Computed values

orthorhombic BaSiO3
functional: rigid-ion Morse (force field)
atomic volume: 16.5 Å^3/atom

trigonal magnesium zinc telluride (MgZn5Te6) (P-31m, #162)
functional: r2SCAN+SOC
atomic volume: 24.2 Å^3/atom

tetragonal AlCu2BSe4 (I-4, #82), -1.5% [001] uniaxial strain
functional: HSEsol
atomic volume: 18.8 Å^3/atom

tetragonal gold indium telluride (AuInTe2) (I-42d, #122)
functional: vdW-DF2
atomic volume: 38.2 Å^3/atom

orthorhombic barium sulfide (BaS3) (Aea2, #41), -1.2% [010] uniaxial strain
functional: r2SCAN
atomic volume: 28.6 Å^3/atom
experiment: unstrained BaS3 (P21212): volume 24.16 Å³/atom (diffraction)

tetragonal Ti-Ag compound Ti2Ag (I4/mmm, #139), -1% [001] uniaxial strain
functional: TM
atomic volume: 16.9 Å^3/atom

rhombohedral magnesium indium selenide (MgIn2Se4) (R-3m, #166)
functional: rVV10
frequency of the lowest Γ-point optical mode (negative values denote imaginary frequencies): 26.22 cm⁻¹

rhombohedral Ca-Ir-Cu-Zn compound CaIrCuZn (R3m, #160)
functional: PBEsol+U
atomic volume: 19.1 Å^3/atom

Ga3Al2BP6 (P3m1)
functional: GFN1-xTB (tight binding)
bulk elastic modulus: 78 GPa

monoclinic rubidium lithium platinum oxide (Rb2Li2PtO4) (C2/m, #12), lattice fixed to that of K2Li2PtO4
functional: HISS
calculated energy gap: 3.91 eV

Na2TeI6 (P-31m)
functional: HSE06+D3
remark: without LO-TO splitting
highest-frequency Γ mode without LO–TO splitting: 179 cm⁻¹

ZrTa2C (P63/mmc)
functional: HSE06
frequency of the lowest Γ-point optical mode (negative values denote imaginary frequencies): -100.9 cm⁻¹

NbV3O10 (Pm)
functional: PBEsol
average electron effective mass: 2.54 m0

orthorhombic Mo-Cu-Al compound MoCuAl (Fmmm, #69)
functional: optPBE-vdW
D(E) averaged from about 0.2 eV below to about 0.2 eV above EF: 0.547 states/eV per atom

cubic magnesium molybdenum oxide (MgMo2O4) (Fd-3m, #227), external pressure of 9 GPa
functional: MS-PBEl
D(E) averaged from about 0.4 eV below to about 0.4 eV above EF: 0.446 states/eV per atom

tetragonal Hf-Pd-Ag compound Hf3PdAg2 (P4/mmm, #123)
functional: r2SCAN+SOC
D(E) averaged from about 0.2 eV below to about 0.2 eV above EF: 1.072 states/eV per atom